DFT results

Task: estimate the r2SCAN result for NaNCO (space group R3m) (+2.4% uniaxial strain along [0001]).
Answer: cell volume per atom 14.0 Å³ per atom
Experiment gives unstrained NaNCO (R3m) a volume of 13.93 Å³/atom (diffraction).

Task: estimate the r2SCAN result for hexagonal TaN (space group P6_3/mmc) (-0.5% (11-20) biaxial strain).
Answer: cell volume per atom 10.6 Å³ per atom
In experiments on unstrained TaN (P63/mmc), the volume is 9.89 Å³/atom (diffraction).